Computed values

MnP-type PdGe
functional: DFT (PBEsol)
volume: 15.8 Å3/atom
experiment: volume = 15.75 Å³/atom (diffraction)

Ti5Ge3 in P63/mcm
functional: PET-OMat-S (machine-learned potential)
volume: 16.2 Å3/atom
experiment: volume = 16.06 Å³/atom (diffraction)

Y₃In₂Al₃N₈ in Cm
functional: SevenNet-0 (machine-learned potential)
volume: 12.1 Å3/atom

ilmenite (TiFeO₃), +2.4% (0001) biaxial strain
functional: DFT-LDA
volume: 10.0 Å3/atom
experiment: unstrained TiFeO3 (R-3): volume = 10.53 Å³/atom (diffraction)